Calculated properties

Q: What does DD-RSH-CAM give for Cs2 F6 Fr1 I3 [#12]?
A: The computed E_g (direct) is 6.468 eV.

Q: What does DD-r2SCANH give for BeZnS2 [P-4m2] (-1.5% uniaxial strain along [001])?
A: The computed E_g (direct) is 4.647 eV.

Q: What does r2SCAN0 give for Lu5YO9 [P31m]?
A: The computed E_g (direct) is 6.848 eV.

Task: estimate the r2SCAN+rVV10 result for As1 O5 Ta1 [#129] (-1.2% uniaxial strain parallel to [110]).
Answer: computed E_g (direct) 4.790 eV

Q: What does GW (G0W0 from r2SCAN) give for LaSeO3F [P-1] (-4.5% uniaxial strain along [001], other dimensions held)?
A: The computed E_g (direct) is 7.044 eV.

Q: What does GW (G0W0 from HSE06) give for ordered Sc₀.₅Ga₀.₅N [#166] (+2.4% uniaxial strain parallel to [112̄0])?
A: The computed E_g (direct) is 4.230 eV.

Task: estimate the DSH result for pyrite-type ZnSe₂.
Answer: computed E_g (direct) 1.982 eV

Task: estimate the DFT (r2SCAN) result for NaSbSe3 [C2/m].
Answer: computed E_g (direct) 1.305 eV

Q: What does hybrid DFT (HSE06) give for ilmenite-type MgGeO3 [R-3] (+0.5% uniaxial strain along [0001])?
A: The computed E_g (direct) is 6.048 eV.
Experimentally, unstrained MgGeO3 (Pbca) has an optical gap of 5.68 eV (polycrystal, 295 K, diffuse reflectance).

Q: What does DFT-PBEsol give for Li2TlAsBr6 [R-3]?
A: The computed E_g (direct) is 2.385 eV.

Q: What does HSE06@PBE give for CdIn2S4 [I-4] (on the lattice of CdGa2S4)?
A: The computed E_g (direct) is 2.362 eV.
In the lab, unstrained CdIn2S4 (spinel, Fd-3m) shows a smallest direct gap of 2.62 eV (300 K, allowed transition, optical).

Q: What does OFR2 give for Ba2MgH6 [P-3m1] (on the lattice of Sr2MgH6)?
A: The computed E_g (direct) is 3.150 eV.